| formula | symmetry | system | theory | result | expt. |
|---|---|---|---|---|---|
| Pt2ScInTe5 | P3m1 | - | r2SCAN+rVV10 | volume 26.3 Å³ per atom | - |
| ordered InSb$_{0.25}$As$_{0.75}$ | P-43m | - | r2SCAN+rVV10 | bulk modulus B 56 GPa | - |
| ordered ZrSb$_{0.5}$P$_{0.5}$(10-13) surface | P6$_{3}$/mmc | - | r2SCAN | electron work function 4.12 eV | - |
| BiSc$_{2}$AlTe$_{5}$ | P3m1 | - | r2SCAN+rVV10 | E$_{f}$ -0.94 eV atom⁻¹ | - |
| Co$_{2}$Zn$_{3}$Sb$_{4}$ | P-1 | - | r2SCAN+rVV10 | E$_{f}$ -0.03 eV atom⁻¹ | - |
| NaSr$_{2}$ReO$_{6}$ | P2$_{1}$/c | - | r2SCAN | E$_{f}$ -2.53 eV atom⁻¹ | - |
| Cu$_{2}$Mn$_{3}$Se$_{4}$ | Pna2$_{1}$ | - | r2SCAN | magnetic moment per atom 0.00 μ_B/atom | - |
| NiVTeS$_{3}$ | P3 | - | r2SCAN+rVV10 | volume 18.8 Å³ per atom | - |
| ThN | P63/mmc | - | r2SCAN | bulk modulus B 172 GPa | ThN (Fm-3m): bulk modulus = 175 GPa (high-pressure X-ray diffraction) |
| Li$_{2}$SrIn$_{2}$Ge$_{2}$ | R-3m | start: HSE06 | G0W0@HSE06 with spin-orbit coupling | class margin from G₀W₀ quasiparticle energies 0.35 eV; E$_{inv}$ (G0W0, negative for inverted bands) -0.35 eV; lasting inversion energy from one-shot GW -0.35 eV | - |
| TiFeRu2 | Fm-3m | - | r2SCAN | density 9.21 g/cm^3; energy relative to the most stable decomposition products 43 meV per atom; cohesive energy 5.86 eV atom⁻¹; total density of states (TDOS) at E$_{F}$ 0.80 per eV per atom | - |
| CrSn2O6 | P21/c | - | r2SCAN+U+rVV10 | volume 11.1 Å³ per atom | - |